{"compound": "Sr2CoO3Cl", "space_group": "Pmmn", "method": "r2SCAN+rVV10", "heat of formation [eV per atom]": -2.49}
{"compound": "TlAgOF2", "space_group": "Pnma", "method": "HSE", "calculated bandgap [eV]": 0.93}
{"compound": "Ta2FePtSn2", "space_group": "R3m", "system": "treated as non-magnetic", "method": "r²SCAN", "heat of formation [eV per atom]": -0.32}
{"compound": "Rb3Co3F14", "space_group": "C2/m", "method": "r2SCAN+U", "atomic volume [Å^3/atom]": 17.7}
{"compound": "Rb2NiPdF6", "space_group": "R-3m", "method": "r2SCAN+U", "largest local moment [μ_B]": 1.74, "volume magnetization μ0M [T]": 0.15, "E(lowest non-FM order) − E(FM) [meV per magnetic atom]": -85}
{"compound": "LiNi3Si", "space_group": "R3m", "method": "DFT-LDA", "calculated density [g/cm^3]": 7.04, "electronic DOS g(EF) [per eV per atom]": 0.66}
{"compound": "LaHTe", "space_group": "P-6m2", "method": "HSE", "calculated bandgap [eV]": 2.45}
{"compound": "Ca2NiF7", "space_group": "C2/m", "method": "r2SCAN+U", "calculated minimum direct band gap [eV]": 1.62}
{"compound": "Y2Cr3O12", "space_group": "R3", "method": "r2SCAN+U", "heat of formation [eV per atom]": -2.33}
{"compound": "Ca(OH)Cl", "space_group": "P63mc", "method": "r2SCAN+rVV10", "calculated bandgap [eV]": 5.85}
{"compound": "Cs2RaSbBr", "space_group": "P3m1", "system": "treated as non-magnetic", "method": "r2SCAN+rVV10", "calculated density [g/cm^3]": 4.61, "E_coh [eV per atom]": 2.71}
{"compound": "K2PdH4", "space_group": "I4/mmm", "method": "r²SCAN", "heat of formation [eV per atom]": -0.36}
{"compound": "ordered Ba0.25Sr0.75S", "space_group": "Pm-3m", "method": "r2SCANh", "atomic volume [Å^3/atom]": 29.1}
{"compound": "Mn4FeIr", "space_group": "P4/nmm", "method": "r²SCAN", "calculated density [g/cm^3]": 9.47, "energy relative to competing phases [meV atom⁻¹]": 54, "E_coh [eV per atom]": 4.31, "electronic DOS g(EF) [per eV per atom]": 0.54}
{"compound": "LuY(BO3)2", "space_group": "P2_1", "method": "GGA-PBE", "heat of formation [eV per atom]": -3.06}
{"compound": "Li7Ni3O10", "space_group": "C2/m", "method": "r2SCAN+U", "calculated density [g/cm^3]": 4.05, "energy relative to competing phases [meV atom⁻¹]": 51}
{"compound": "Li2PbGeO4", "space_group": "I-42m", "method": "r²SCAN", "magnetic moment per atom [μB/atom]": 0.00}
{"compound": "3R-TaSe2", "method": "optB86b-vdW", "calculated bandgap [eV]": 0.00, "observed": "band gap = 0 eV (a metal, no gap)"}
{"compound": "Cs2AlH3", "space_group": "Cmcm", "method": "r²SCAN", "magnetic moment per atom [μB/atom]": 0.00}
{"compound": "ordered Rb0.7K0.3Cl", "space_group": "Cm", "method": "r2SCAN+rVV10", "heat of formation [eV per atom]": -2.22}
{"compound": "Cs4SrCl6", "space_group": "R-3c", "system": "compare: mixture", "method": "DFT-LDA", "DFT-LDA atomic volume [Å^3/atom]": 34.24, "formation energy in the local density approximation [eV per atom]": -2.326}
{"compound": "LiMgCuGe", "space_group": "F-43m", "method": "GGA-PBE", "heat of formation [eV per atom]": -0.22}
{"compound": "Cu2OsBr6", "space_group": "R-3", "method": "r2SCAN+rVV10", "calculated density [g/cm^3]": 6.00, "energy relative to competing phases [meV atom⁻¹]": 66, "E_coh [eV per atom]": 3.13}
{"compound": "Be4Al5Mo3O16", "space_group": "Pm", "method": "r2SCAN+U", "heat of formation [eV per atom]": -2.91}